AgAlS2 (P3m1), Pt substituting for Al, 1 in 9 / r2SCAN+rVV10 / computed width of the largest electronic gap close to EF 1.564 eV / computed E_LUMO − E_HOMO 0.000 eV; vs experiment: undoped AgAlS2 (I-42d): band gap = 3.13 eV (single crystal, room-temperature gap)
Zr2Hf2S7Se (P3m1), point defect Hf_{i}⁰, 48 atoms/cell / DD-r2SCANH / computed width of the largest electronic gap close to EF 0.523 eV / computed E_LUMO − E_HOMO 0.000 eV